Computed values

## B2 YbIr
r2SCAN results
cell volume per atom: 19 Å³/atom
experimental value: volume 18.73 Å³/atom (diffraction)

## LaIrGeO (space group P4/nmm, No. 129)
r2SCAN results
cell volume per atom: 19 Å³/atom

## Rb3Tl5 intermetallic (space group C2/c, No. 15)
r2SCAN+rVV10 results
cell volume per atom: 39 Å³/atom

## La3Th5P8 (lanthanum thorium phosphide) (space group C2/m, No. 12)
r2SCAN results
cell volume per atom: 26 Å³/atom

## Cd6Nb6O19Se2 (space group I-42d, No. 122)
r2SCAN results
cell volume per atom: 14 Å³/atom

## Cd6As (cadmium arsenide) (space group P4/mmm, No. 123)
r2SCAN+rVV10 results
cell volume per atom: 22 Å³/atom

## NaNiTe (sodium nickel telluride) (space group P4/nmm, No. 129)
r2SCAN+rVV10 results
cell volume per atom: 21 Å³/atom

## K3RhGe (potassium rhodium germanide) (space group P4/nmm, No. 129)
r2SCAN results
cell volume per atom: 44 Å³/atom